Computed values

Ba2ZrVS6 (P-3m1), -0.75% biaxial strain in the (11-20) plane / GGA-PBE / atomic volume 24 Å3/atom
β-quartz GeO2 (P6222) / PET-OMAD-S (machine-learned potential) / atomic volume 16 Å3/atom; vs expt.: GeO2 (P42/mnm): volume 9.26 Å³/atom (diffraction)